According to PBEsol+DMFT, CdCr2VO6 (R3) has a theoretical band gap of 0.73 eV.

According to MACE-MPA-0 (machine-learned potential), AgGa$_6$Sn (Amm2) has a formation energy of 0.03 eV per atom.

At the DFT (r2SCAN) level, CsGdSeS (P2/m) shows an elastic Debye temperature of 223.2 K.

At the DD-r²SCANH level, Ta$_2$Se$_5$ (Pmmn) (-2% (001) biaxial strain) shows a theoretical smallest direct gap of 1.519 eV.

At the r²SCAN+rVV10 level, Cr2Te2ClI (Pmm2) (on the lattice of Cr2Se2ClI) shows a density of states within about 0.2 eV of the Fermi level of 0.171 states/eV per atom, a spin polarisation near the Fermi level of 75.82 % and a largest spin moment on one atom of 3.246 μB.

At the DFT (PBEsol) level, hexagonal Co$_3$N ((0001)-layered antiferromagnetic order) shows a density of states within about 0.2 eV of the Fermi level of 1.499 states/eV per atom, a largest spin moment on one atom of 0.668 μB and an energy relative to the ferromagnetic start of 22.50 meV per Co atom.

According to hybrid DFT (HSE06), Fe$_6$AlSi (P4/mmm) (remark: doubtful: it relaxed to a cell whose proportions differ from the given one's by over 8%; without LO-TO splitting) has a highest zone-center phonon frequency of 353 cm⁻¹.

At the DFT-LDA level, WTi$_2$S$_6$ (P$\bar{3}$1m) shows a net magnetic moment of 0.00 μB per atom.

At the DFT (r2SCAN) level, Sr$_2$Ir$_4$InGe$_3$ (P$\bar{4}$m2) (in the Ca$_2$Ir$_4$InGe$_3$ lattice) shows a density of states within about 0.2 eV of the Fermi level of 0.414 states/eV per atom.

At the DFT (r2SCAN) level, antiperovskite Sc$_3$InN (Pm$\bar{3}$m) (+1.5% axial strain in the [001] direction) shows a density of 4.880 g/cm³, a mean distance to the nearest neighbour of 2.418 Å, a shortest distance from Sc to its first shell of neighbours of 2.225 Å, a longest distance from Sc to its first shell of neighbours of 2.265 Å and a mean transverse strain of -0.286 %.

According to PET-OMat-S (machine-learned potential), ScHf4Tl5 (P4/mmm) has a volume of 22.6 Å³ per atom.

According to rSCAN, BaB$_2$HfO$_6$ (R$\bar{3}$) has a formation energy of -3.28 eV per atom.

According to r²SCAN-L, HfCrPd$_6$ (P4/mmm) has a formation energy of -0.46 eV per atom.

Experimentally, HfGeO4 (I41/a) has a bulk modulus of 242 GPa (high-pressure angle-dispersive powder X-ray diffraction). At the DFT (PBEsol) level, HfGeO$_4$ (Cmmm) shows a bulk modulus of 228 GPa.

At the DFT-LDA level, LuRu$_2$BP (Cmcm) shows a density of states within about 0.2 eV of the Fermi level of 0.441 states/eV per atom.

At the TPSSh level, C42H24N16O2 (P-1) shows a theoretical smallest direct gap of 0.209 eV.

At the DFT (PBEsol) level, Ti$_5$BSn$_3$ (P6$_3$/mcm) shows a volume of 16.6 Å³ per atom.

According to r²SCAN+rVV10, VPtS$_3$Se (Pm) has an onset of strong absorption (10 per μm) of 0.912 eV, a refractive index at 193 nm of 1.549 and an extinction coefficient at 193 nm of 1.510.

According to DFT (PBEsol), Cd$_2$GeSe$_4$ (I$\bar{4}$2m) (remark: without LO-TO splitting) has a highest zone-center phonon frequency of 280 cm⁻¹.

According to r²SCAN50, AuInGeSe$_4$ (I$\bar{4}$) has a theoretical band gap of 3.68 eV.

According to SOGGA, Au$_4$Cu$_2$Li$_3$ (C2/m) has a density of states within about 0.2 eV of the Fermi level of 0.251 states/eV per atom.

At the DFT (PBEsol) level, Pb$_7$STe$_6$ (R$\bar{3}$m) shows a formation energy of -0.39 eV per atom.

At the r²SCAN+D4 level, Cs$_2$BaF$_4$ (I4/mmm) shows a formation energy of -3.39 eV per atom.

According to optPBE-vdW, BaGa (P-1) has a density of states within about 0.2 eV of the Fermi level of 0.699 states/eV per atom.